r2SCAN+D3(BJ) run on AuGaTe2 (space group Ibam) finished: atomic volume = 28.8 Å³/atom
HSE run on rock-salt InN (space group Fm-3m) finished: atomic volume = 12.5 Å³/atom [experiment: InN (P63mc): volume = 15.39 Å³/atom (diffraction)]
r²SCAN run on Hf3ZrC2N2 (space group R3m) finished: atomic volume = 12.2 Å³/atom
PET-OMat-S (machine-learned potential) run on In3WO3F3 (space group R3) finished: atomic volume = 18.6 Å³/atom
PET-OMAD-S (machine-learned potential) run on thallium triiodide (TlI3) (space group Pnma) finished: atomic volume = 37.9 Å³/atom
HSE run on CuInSbS4 (space group Imma) finished: atomic volume = 21.3 Å³/atom
GGA-PBEsol run on Hf3ZrNi4Ga2Sb2 (space group C2) finished: atomic volume = 17.4 Å³/atom
PET-OMAD-S (machine-learned potential) run on In3BP4 (space group Pmm2) finished: atomic volume = 21.2 Å³/atom
GGA-PBEsol run on Ag4SiGeTe6 (space group Cm) finished: atomic volume = 29.8 Å³/atom
GGA-PBEsol run on Ti3Ru2NiGa2Al (space group Amm2) finished: atomic volume = 14.3 Å³/atom
r2SCAN+SOC run on BaCaLa (space group P4/nmm) finished: atomic volume = 47.9 Å³/atom
PET-OMat-S (machine-learned potential) run on Sc2CSe (space group R3m) finished: atomic volume = 21.3 Å³/atom
rVV10 run on BiSF (space group Pnma) finished: atomic volume = 19.5 Å³/atom
SevenNet-l3i5 (machine-learned potential) run on tetragonal TlS (space group I4/mcm) finished: atomic volume = 27.8 Å³/atom [experiment: volume = 25.76 Å³/atom (diffraction)]
HSE run on MgCu2Se2 (space group R-3m) finished: atomic volume = 18.3 Å³/atom
GGA-PBEsol run on Fe4Pt5Ni4 (space group I4/m) finished: atomic volume = 12.7 Å³/atom
GGA-PBEsol run on Ru3Al2Ge (space group P2/m) finished: atomic volume = 13.2 Å³/atom
PET-OMat-S (machine-learned potential) run on Zr2Hf4SeS (space group Amm2) finished: atomic volume = 19.8 Å³/atom
MS-B86bl run on Cs3RbC4O4 (space group Amm2) finished: atomic volume = 22.8 Å³/atom
GGA-PBEsol run on Cs2SbOF5 (space group I4mm) finished: atomic volume = 21.6 Å³/atom
GGA-PBEsol run on V4AgS8 (space group I-4m2) finished: atomic volume = 16.9 Å³/atom
r²SCAN run on Ca4RuO6 (space group R-3c) finished: atomic volume = 12.8 Å³/atom
GGA-PBEsol run on IrRh2Co4Ni (space group I4/mmm) finished: atomic volume = 11.7 Å³/atom
Stillinger-Weber (force field) run on CdHgSSe (space group P3m1) finished: atomic volume = 26.4 Å³/atom